Simulation summary

Compound & Symmetry & Case & Theory & Result & experimental value \\
\hline
quartz (SiO2) & P3_121, #152 & +1% biaxial strain in the (0001) plane & rev-vdW-DF2 & mean atomic volume 13 Å³/atom & unstrained SiO2 (P3221): volume = 12.56 Å³/atom (298 K, diffraction) \\
trigonal Al2GaNAs2 & P3m1, #156 & - & DFT (PBE) & mean atomic volume 19 Å³/atom & - \\
trigonal Ga2NP & P3m1, #156 & - & MACE-MPA-0 (machine-learned potential) & single-crystal elastic constant C44 31.28 GPa; isotropic Poisson ratio (VRH) 0.273; Vickers hardness (empirical model) 5.460 GPa; isotropic aggregate VP 4.931 km/s; polycrystalline shear wave velocity 2.757 km/s; elastic-constant Debye temperature TD 361.9 K & - \\
tetragonal TaTiBa2O6 & P4/mmm, #123 & -0.75% biaxial strain in the (001) plane & DFT (PBE) & unit cell dimension a 4.045 Å; cell parameter along the c axis 8.214 Å; calculated density 7.407 g/cc; mean nearest-neighbour (NN) spacing 2.179 Å; shortest Ba–neighbor distance in the first coordination shell 2.801 Å; first-shell Ba bond distance (max.) 2.965 Å & - \\